HSE predicts that monoclinic actinium tantalum oxide AcTaO<sub>4</sub> (P2<sub>1</sub>/c) has a theoretical least direct gap of 5.75 eV. r2SCANh predicts that rhombohedral CdGa<sub>4</sub>ON<sub>4</sub> (R3m) has a theoretical least direct gap of 1.41 eV, a density of 6.50 g/cm³ and an energy above competing phases of 48 meV/atom. HSE predicts that trigonal MgAl<sub>8</sub>O<sub>12</sub>(NO<sub>3</sub>)<sub>2</sub> (P-3) has a theoretical least direct gap of 3.18 eV. HSE gives cubic zinc cobalt sulfide Zn<sub>3</sub>CoS<sub>4</sub> (P-43m) a theoretical least direct gap of 3.45 eV. HSE gives tetragonal SrAgTeF (P4/nmm) a theoretical least direct gap of 2.22 eV. When CuCrS2 (R3m) is measured, the smallest direct gap is 1.21 eV (nanostructure, UV-vis-NIR absorption). HSE gives rhombohedral copper chromium sulfide CuCrS<sub>2</sub> (R3m) a theoretical least direct gap of 2.24 eV. In experiments on GaTe (C2/m), the band gap is 1.66 eV (layered, 300 K). HSE predicts that α-GaTe has a theoretical least direct gap of 1.70 eV. r2SCAN+rVV10 predicts that tetragonal CdIn<sub>2</sub>GeN<sub>4</sub> (I-42m) has a theoretical least direct gap of 0.44 eV. As measured, Ca2SnO4 (Pbam) has a band gap of 5.05 eV. HSE predicts that hexagonal calcium tin oxide Ca<sub>2</sub>SnO<sub>4</sub> (P-62m) has a theoretical least direct gap of 4.38 eV. Experimentally, Ag3Ge5P6 (I-43m) has a band gap of 0.76 eV (single crystal, p-type). HSE predicts that cubic Ag<sub>3</sub>Ge<sub>5</sub>P<sub>6</sub> (I-43m) has a theoretical least direct gap of 0.95 eV. HSE predicts that Li2Ba3Zr(PO4)4 (P-3) has a theoretical least direct gap of 5.48 eV. When Dy2S3 (Th3P4 type, I-43d) is measured, the optical gap is 3.0 eV (approximate absorption edge, composition near Dy2S3). When Dy2S3 (γ, Th3P4-defect structure, I-43d) is measured, the optical gap is 3.0 eV (optical absorption edge). HSE gives rhombohedral dysprosium sulfide Dy<sub>2</sub>S<sub>3</sub> (R-3c) (remark: 4f levels left out) a theoretical least direct gap of 3.67 eV and a theoretical band gap with spin-orbit coupling of 3.36 eV.